rhombohedral Cs₂SrO₂ (R-3m)
functional: r2SCAN
ΔEf: -1.8 eV per atom

LaCo2Al2 (I4/mmm)
functional: r2SCAN
ΔEf: -0.4 eV per atom

K2Ba9Sn3O4 (Cmmm)
functional: r2SCAN+rVV10
V/N: 31 Å^3/atom

Th4Ge3 (I-43d)
functional: r2SCAN
ΔEf: -0.8 eV per atom

tetragonal Fe₄Co (118) (I4/mmm)
functional: r2SCAN
surface formation energy: 2.9 J m⁻²

BaW4B4 (C2/m)
functional: r2SCAN
abs((N_↑ − N_↓)/(N_↑ + N_↓)) at EF: 0.00 %
energy advantage of parallel spin alignment over the best alternative arrangement: -6 meV per magnetic atom

trigonal CaMgW₂N₄ (10-10) (P-3m1)
functional: r2SCAN+rVV10
surface formation energy: 2.7 J m⁻²

Lu2HfCO2 (P63/mmc)
functional: r2SCAN
V/N: 13 Å^3/atom

tetragonal ZnGeN₂ (I-42d)
functional: r2SCAN
shear modulus of elasticity: 103 GPa
Young's modulus E: 261 GPa

cubic Cs₃Ge₁₃Si₄ (Fd-3m)
functional: r2SCAN
shear modulus of elasticity: 27 GPa
Young's modulus E: 67 GPa

hexagonal Ca₃IrIn₅ (P-62m)
functional: r2SCAN
ΔEf: -0.5 eV per atom

orthorhombic Ga₂AlP₃ (Cmc2₁)
functional: r2SCAN
shear modulus of elasticity: 54 GPa
Young's modulus E: 136 GPa

trigonal BaSe₃S₄ (P3)
functional: r2SCAN+rVV10
V/N: 28 Å^3/atom

Pd4Pt4BiS (I4/mmm)
functional: r2SCAN
V/N: 17 Å^3/atom

cubic CoPdSi (F-43m)
functional: PBEsol
density ρ: 8.00 g/cm^3
energy above the convex hull of competing phases: 216 meV per atom
electronic density of states at the Fermi level N(EF): 0.58 per eV per atom

tetragonal HfNi₆Pt₄ZnAl₈ (I4/mmm)
functional: PBEsol
V/N: 13 Å^3/atom

rhombohedral Ti₆TaRu₇ (4-3-11) (R-3)
functional: r2SCAN
surface formation energy: 3.0 J m⁻²

orthorhombic MgSnS₂ (Pnma)
functional: HSE06+D3
ΔEf: -1.0 eV per atom

tetragonal BaAgTeF (P4/mmm), H interstitial
functional: r2SCAN+rVV10, against HSE06's band edges
distance of the deepest charge transition level from the closer band edge: 0.60 eV
depth of the donor charge transition level from the CBM: 1.03 eV
acceptor ionization energy: 0.60 eV

Zn2Sn3Ta2O13 (P-1)
functional: r2SCAN
shear modulus of elasticity: 65 GPa
Young's modulus E: 171 GPa

In3GaSe4S2 (I41/amd)
functional: r2SCAN+rVV10
ΔEf: -0.7 eV per atom

trigonal SrCa₂PSI (01-13) (P3m1)
functional: r2SCAN
surface formation energy: 0.5 J m⁻²

ZnO (Pmmn)
functional: r2SCAN
density ρ: 6.10 g/cm^3
energy above the convex hull of competing phases: 89 meV per atom
cohesive energy Ec: 3.70 eV per atom
measured: ZnO (P63mc): cohesive energy 174 kcal/mol; ZnO (zincite, P63mc): density 5.6 g/cm³

triclinic Cu₃Nb₂O₈ (P-1)
functional: r2SCAN+U
largest local moment: 0.71 μ_B
saturation magnetisation μ_0M_s: 0.00 T
energy advantage of parallel spin alignment over the best alternative arrangement: -7 meV per magnetic atom
measured: ordered moment 0.89 μB (for Cu, the larger of two copper sites' moments, at 1.6 K, by neutron diffraction, on a powder)